Simulation summary

Within MACE-MPA-0 (machine-learned potential), LiPb2ReO6 (space group Fm-3m) (remark: without LO-TO splitting) is found to have a highest optical phonon frequency at Γ of 795 cm^-1.
Within GGA-PBEsol, CdMgTe2 (space group P-4m2, no. 115) (uniaxial strain ∥ [001]: -2.4%) (remark: doubtful: the differences between the cells may be largely numerical noise or rounding; without LO-TO splitting) is found to have a highest optical phonon frequency at Γ of 263 cm^-1.
Within PET-OMat-S (machine-learned potential), Ni5Pd3Si8 (space group Cm, no. 8) (remark: without LO-TO splitting) is found to have a highest optical phonon frequency at Γ of 411 cm^-1.
Pb2SSe (space group R-3m, no. 166) was studied in GGA-PBE (remark: without LO-TO splitting), where its highest optical phonon frequency at Γ equals 182 cm^-1.
ZrNbPb2O6 (space group P4/mmm, no. 123) was studied in SevenNet-0 (machine-learned potential) (remark: without LO-TO splitting), where its highest optical phonon frequency at Γ equals 592 cm^-1.
2H-tungsten diselenide (-1.5% (0001) biaxial strain) was studied in PBE+D3(BJ) (remark: without LO-TO splitting), where its highest optical phonon frequency at Γ equals 309 cm^-1. Measurements on unstrained WSe2 (P63/mmc) find a highest zone-centre phonon of 310 cm⁻¹ (resonant Raman scattering).
Within MACE-MPA-0 (machine-learned potential), In2GaSb3 (space group P3m1) (remark: without LO-TO splitting) is found to have a highest optical phonon frequency at Γ of 191 cm^-1.
Within DFT-LDA, Al2NiLi (space group Fm-3m, no. 225) (remark: without LO-TO splitting) is found to have a highest optical phonon frequency at Γ of 495 cm^-1.
skutterudite-type NiSb3 was studied in GGA-PBE (remark: without LO-TO splitting), where its highest optical phonon frequency at Γ equals 213 cm^-1.
Ga6N5P (space group Cm) was studied in MACE-MPA-0 (machine-learned potential) (remark: without LO-TO splitting), where its highest optical phonon frequency at Γ equals 553 cm^-1.
Within MACE-MPA-0 (machine-learned potential), Re2Nb (space group P-3m1, no. 164) (remark: without LO-TO splitting) is found to have a highest optical phonon frequency at Γ of 147 cm^-1.
half-Heusler titanium cobalt antimonide (-1% (111) biaxial strain) was studied in GGA-PBEsol (remark: without LO-TO splitting), where its highest optical phonon frequency at Γ equals 272 cm^-1. Measurements on unstrained TiCoSb (half-Heusler, F-43m) find a highest zone-centre phonon of 264 cm⁻¹ (300 K, Raman spectroscopy).
Ga2AlPAs2 (space group P3m1) (-2.4% uniaxial strain along [0001]) was studied in GGA-PBE (remark: without LO-TO splitting), where its highest optical phonon frequency at Γ equals 431 cm^-1.
NbTaAu2S6 (space group Pmc2_1, no. 26) was studied in MACE-MPA-0 (machine-learned potential) (remark: doubtful: it relaxed to a cell whose proportions differ from the given one's by over 8%; without LO-TO splitting), where its highest optical phonon frequency at Γ equals 411 cm^-1.
Within MACE-MPA-0+D3(BJ) (machine-learned potential), bulk Janus 3R-MoSSe (-1% (0001) biaxial strain) (remark: without LO-TO splitting) is found to have a highest optical phonon frequency at Γ of 437 cm^-1. In the lab, MoSSe (Janus 2H-type monolayer, P3m1) shows a highest zone-centre phonon of 444 cm⁻¹ (monolayer, 10 K, Raman).
Within MACE-MPA-0 (machine-learned potential), Lu2Si3O9 (space group P6_3/mcm, no. 193) (remark: without LO-TO splitting) is found to have a highest optical phonon frequency at Γ of 1058 cm^-1.
aluminum antimonide was studied in PBE+D3 (remark: without LO-TO splitting), where its highest optical phonon frequency at Γ equals 310 cm^-1. Experiment gives it a highest zone-centre phonon of 319 cm⁻¹ (infrared reststrahlen reflectivity).
Within MACE-MPA-0 (machine-learned potential), TiC3O8 (space group Cmmm, no. 65) (remark: doubtful: it relaxed to a cell whose proportions differ from the given one's by over 8%; without LO-TO splitting) is found to have a highest optical phonon frequency at Γ of 1076 cm^-1.
Within rVV10, anti-NiAs-type niobium nitride (uniaxial strain ∥ [0001]: +3%) (remark: without LO-TO splitting) is found to have a highest optical phonon frequency at Γ of 596 cm^-1.
Within PET-OMat-S (machine-learned potential), AlGaAs2 (space group P3m1, no. 156) (-0.8% (0001) biaxial strain) (remark: without LO-TO splitting) is found to have a highest optical phonon frequency at Γ of 351 cm^-1.
Within SevenNet-l3i5 (machine-learned potential), rock-salt yttrium antimonide (remark: without LO-TO splitting) is found to have a highest optical phonon frequency at Γ of 121 cm^-1.
Ga2In4P3As3 (space group Cm, no. 8) was studied in PET-OMAD-S (machine-learned potential) (remark: without LO-TO splitting), where its highest optical phonon frequency at Γ equals 325 cm^-1.
rhombohedral antimony (space group R-3m, no. 166) was studied in PBE+D3(BJ) (remark: without LO-TO splitting), where its highest optical phonon frequency at Γ equals 143 cm^-1. When it is measured, the highest zone-centre phonon is 150 cm⁻¹ (at room temperature, by Raman spectroscopy, on crystalline antimony of 99.999% purity).
Within PET-OMAD-S (machine-learned potential), ZnSiSb2 (space group P3m1, no. 156) (remark: without LO-TO splitting) is found to have a highest optical phonon frequency at Γ of 355 cm^-1.